Within r²SCAN+D3(BJ), Au2ScGaO4 in P-3m1, no. 164 is found to have an incompressibility of 165 GPa.
CdSn3O4 in P4mm, no. 99 was studied in optB88-vdW, where its volume per atom equals 18.4 Å3/atom.
Pb2P2O7 in P21/c was studied in MACE-MPA-0 (machine-learned potential), where its volume per atom equals 17.0 Å3/atom. In the lab, Pb2P2O7 (P-1) shows a volume of 13.86 Å³/atom (diffraction).
Within PBEsol, InAl2Sb2As in Imm2, no. 44 (remark: without LO-TO splitting) is found to have a maximum zone-center phonon frequency (no LO-TO splitting) of 335 cm^-1.
Within rev-vdW-DF2, Fe3Ni3Se8 in C2/m, no. 12 (biaxially strained by -4.5% in the (001) plane) is found to have a magnetic moment of 0.06 μ_B/atom.
cubic perovskite CsHgF3 (biaxially strained by +1.2% in the (001) plane) was studied in HSE06@PBE, where its computed minimum direct band gap equals 4.924 eV.
Within PBEsol, cubic potassium manganese fluoride is found to have a theoretical density of 3.483 g/cc, an average nearest-neighbor distance ⟨dNN⟩ of 2.252 Å, a cell parameter a of 4.160 Å and an average distance from the K site to its 12 nearest neighbors of 2.942 Å. Experiment gives it a density of 3.42 g/cm³ (perovskite) and a = 4.182 Å (cubic perovskite, X-ray diffraction).
Within HSE06@PBE, Sn2Ge3SiN8 in Cm, no. 8 is found to have a computed band-gap energy of 2.34 eV.
Within PBE, a free-standing 2D crystal of CoBi2Te4 is found to have a magnetic moment of 0.14 μ_B/atom.
Within PW91, scandium aluminate in R32, no. 155 (constrained to the InAlO3 lattice) is found to have a computed band-gap energy of 4.17 eV.
Pb2CuTeO6 in I4/m, no. 87 was studied in SevenNet-0 (machine-learned potential), where its volume per atom equals 13.4 Å3/atom.
Within r2SCAN, titanium aluminide in I41/amd, no. 141 is found to have an electronic DOS in a window of about ±0.2 eV centered on the Fermi energy of 0.486 states/eV per atom and an average Fermi velocity of 3.348 10⁵ m/s.
Within AM05, zinc silicon nitride in R3m, no. 160 (remark: without LO-TO splitting) is found to have a maximum zone-center phonon frequency (no LO-TO splitting) of 1005 cm^-1.
A sheet of HfSTe was studied in LDA (remark: doubtful), where its electron work function equals 4.89 eV.
Within r2SCAN, Fe5Co2Pt2Pd in P4/mmm, no. 123 (remark: doubtful: it includes the strain energy of another functional's geometry) is found to have an E_form of -0.20 eV per atom.
ordered Ta1.5Nb0.5O5 in Pm, no. 6 (+1.6% biaxial strain parallel to (001), zero out-of-plane strain) was studied in LDA, where its average nearest-neighbor distance ⟨dNN⟩ equals 1.891 Å, its minimum first-shell distance around Nb equals 1.795 Å and its longest center-to-vertex distance in the Nb coordination polyhedron equals 2.191 Å.